DFT results

Formula; Symmetry; Case; Method; Remark; Result; experimental value
ZnAlInO4; Imma; -; AM05; -; calculated E_gap 2.14 eV; -
MgZn2Sb2; P-3m1; -; r²SCAN; -; formation energy per atom -0.19 eV/atom; -
KBaAs; F-43m; -; DD-r2SCANH; -; calculated E_gap 1.96 eV; -
HfO2; Pmn21; -; GGA-PBEsol; -; formation energy per atom -3.53 eV/atom; HfO2 (monoclinic, P21/c): formation enthalpy -1144.7 kJ/mol (298 K)
NiSi; Pmmn; -; PET-OMat-S (machine-learned potential); -; volume per atom 11.6 Å3/atom; NiSi (Pnma): volume 12.09 Å³/atom (diffraction)
Hf2PtS4Se2; C2/m; -; GGA-PBEsol; -; mh* (harmonic average over directions) 0.505 mₑ; -
ordered Al0.4In0.2Ga0.4As; Cm; +2.4% biaxial strain in the (010) plane; PET-OMAD-S+D3(BJ) (machine-learned potential); -; volume per atom 23.8 Å3/atom; -
HfSi2C3; Imm2; -; PBE0-1/3; -; calculated Eg^dir 2.441 eV; -
TiGeN2O; Cc; -; r²SCAN; -; static dielectric constant κ 8.8; -
MgBeAsH; P3m1; on the lattice of MgBePH; HSE12; doubtful; calculated E_gap 0.23 eV; -
LuAgO; P4/nmm; -; HSE; -; formation energy per atom -2.07 eV/atom; -
Hg7S2Se2Te3; R3m; -; GGA-PBEsol; -; "a-axis lattice constant 4.399 Å; unit cell dimension c 75.61 Å; volumetric mass density 7.899 g/cm³; mean nearest-neighbor separation 2.648 Å"; -
InGa2Al3P6; P3m1; -; GGA-PBEsol; -; volume per atom 21.1 Å3/atom; -
Sc3S2; R-3m; -; PET-OMat-S (machine-learned potential); -; bulk modulus K 83 GPa; -
Zn3SnTe4; I-42m; -; r²SCAN; -; lowest optical phonon frequency at Γ (imaginary shown as negative) 28.75 1/cm; -
zinc-blende GaSb; F-43m; +6.75% shear strain between [110] and [001]; vdW-DF2; -; lowest optical phonon frequency at Γ (imaginary shown as negative) 175.8 1/cm; -
Ta3Zr2CN4; P3m1; -; r²SCAN; -; electrical resistivity at 300 K 55.1 μΩ-cm; -
Ti3Ni2Ga; P4/mmm; on the lattice of Sc3Ni2Ga; r²SCAN; -; "product of resistivity and electron mean free path, averaged over directions 12.97 10⁻¹⁶ Ω m²; resistivity–mean free path product in the basal plane 9.762 10⁻¹⁶ Ω m²; product of resistivity and electron mean free path along the c direction 37.90 10⁻¹⁶ Ω m²"; -
In2Al5As4Sb3; R3m; -; LDA; -; volume per atom 26.3 Å3/atom; -
Pd5Pb; R32; -; GGA-PBEsol; -; volume per atom 15.8 Å3/atom; -
MnPd5; P-62m; -; TM; not the ground state; "density of states within about 0.2 eV of the Fermi energy 1.234 states/eV per atom; spin polarisation near the Fermi level -0.88 %; largest local spin magnetic moment μ_spin 4.002 μ_B"; -
Ca4H5F3; P-43m; -; r2SCANh; doubtful: it includes the strain energy of another functional's geometry; ΔH_mix relative to CaF2 (Fm-3m) and CaH2 (Fm-3m) 5.726 meV atom⁻¹; -
MAX-phase V2CGe; -; at 3 GPa; MS-B86bl; -; volume per atom 11.6 Å3/atom; -
Au8Sn; I4/mmm; -; r2SCAN+rVV10; -; volume per atom 17.8 Å3/atom; -